Simulation summary

tetragonal YTaSb (space group No. 129)
functional: GGA-PBEsol
resistivity times mean free path, ρλ (in the basal plane): 16.11 10⁻¹⁶ Ω m²
resistivity times mean free path, ρλ (along c): 29.99 10⁻¹⁶ Ω m²
Poisson's ratio (Hill average): 0.326

Pd3Ag2AuO6 (space group P2/m)
functional: TM
volume: 13.7 Å³/atom

beta-CuCNS (space group No. 186), +0.5% equibiaxial strain in (10-10)
functional: r²SCAN
lattice constant c: 10.97 Å
density: 2.965 g/cm³
mean distance to the nearest neighbour: 1.470 Å
shortest distance from Cu to its first shell of neighbours: 1.887 Å
longest distance from Cu to its first shell of neighbours: 1.887 Å
strain normal to the (10-10) plane: -0.589 %
experimental value: unstrained CuCNS (P63mc): a = 3.85, c = 10.938 Å; unstrained CuCNS (phase not stated): density = 2.846 g/cm³

monoclinic MoSSe (space group No. 8), +2.25% equibiaxial strain in (100)
functional: rVV10
volume: 20.5 Å³/atom

monoclinic CoPt2Ni (space group No. 12)
functional: r²SCAN
remark: doubtful: the differences between the cells may be largely numerical noise or rounding
highest zone-centre vibration of the computed cell: 239.8 cm⁻¹

MgCd2Zn4O7 (space group R3m)
functional: GGA-PBEsol
formation energy: -1.47 eV/atom

cubic CrS2 (space group No. 205)
functional: TM
magnetic moment: 0.69 μB/atom

monoclinic Y2ScCu3O6 (space group No. 12)
functional: GGA-PBEsol
mean electronic relative permittivity: 5.396
long-wavelength refractive index (mean over directions): 2.323

CsHS (space group P21/m), on the lattice of CsHSe
functional: GGA-PBEsol
static dielectric constant: 9.2

orthorhombic V2BC (space group No. 38), with the lattice vectors of Ti2BC
functional: r²SCAN
mean distance to the nearest neighbour: 2.014 Å
mean distance from the V site to its 7 nearest neighbours: 2.332 Å

rhombohedral AgHg2Ga (space group No. 160)
functional: r²SCAN
remark: without LO-TO splitting
highest zone-center phonon: 142 cm-1

TiNbCu6 (space group P4/mmm)
functional: GGA-PBEsol
volume: 12.7 Å³/atom

NaMgBN2 (space group I-4m2)
functional: PET-OMAD-S (machine-learned potential)
bulk modulus: 69 GPa

orthorhombic BeZn4Se3Te2 (space group No. 44), uniaxial [010] strain of -1%
functional: r2SCAN+SOC
energy relative to the unstrained cell: 0.632 meV/atom
uniaxial stress, positive in tension: -0.854 GPa

trigonal AgCu2Al2 (space group No. 156)
functional: PET-MAD-S 1.6 (machine-learned potential)
shear modulus (Hill average): 54.06 GPa
Young's modulus (Hill average): 138.9 GPa
elastic constant C11: 181.1 GPa
elastic constant C12: 84.19 GPa
elastic constant C13: 51.73 GPa
elastic constant C33: 228.5 GPa

MgZnSeTe (space group R3m), +1.6% biaxial strain in the (0001) plane, other dimensions held
functional: r²SCAN
mean distance to the nearest neighbour: 2.562 Å
shortest distance from Mg to its first shell of neighbours: 2.617 Å
longest distance from Mg to its first shell of neighbours: 2.833 Å

rhombohedral Mg2Ga3AlO8 (space group No. 160)
functional: PET-OMAD-S (machine-learned potential)
remark: without LO-TO splitting
highest zone-center phonon: 708 cm-1

tetragonal LuRhAu2 (space group No. 123), with the lattice vectors of ScRhAu2
functional: BEEF-vdW
remark: without LO-TO splitting
highest zone-center phonon: 174 cm-1

orthorhombic SnGeSi6 (space group No. 25), under 3 GPa
functional: GGA-PBEsol
lowest optical phonon at the zone centre (negative if imaginary): 63.33 cm⁻¹

cubic MgZr3C (space group No. 221)
functional: MS-PBEl
density of states within about 0.2 eV of the Fermi level: 0.510 states/eV per atom

YZr2NbO8 (space group I-4)
functional: mBEEF
calculated band gap: 3.85 eV

hexagonal MoTaAlC (space group No. 186)
functional: PET-OMat-S (machine-learned potential)
bulk modulus: 177 GPa

tetragonal Ni2AuCu3 (space group No. 123)
functional: optPBE-vdW
elastic constant C11: 147.4 GPa
elastic constant C12: 151.9 GPa
elastic constant C13: 138.1 GPa
elastic constant C33: 171.6 GPa
elastic constant C44: 89.91 GPa

rhombohedral ScCoH6 (space group No. 166)
functional: GAM
shear modulus (Hill average): 35.06 GPa
Young's modulus (Hill average): 90.96 GPa
elastic constant C11: 162.8 GPa
elastic constant C12: 46.23 GPa
elastic constant C13: 36.58 GPa